{"formula": "Na2MgPb", "sg": "P6_3/mmc", "case": "(10-10) surface, thickness t = 17.8 Å", "xc": "GGA-PBE", "calculated band gap Eg [eV]": 0.00, "measured": "bulk Na2MgPb (P63/mmc): band gap = 0 eV (metallic, no gap)"}
{"formula": "RhPt", "sg": "P4/mmm", "case": "(101) surface, thickness t = 15.8 Å", "xc": "GGA-PBE", "calculated band gap Eg [eV]": 0.00}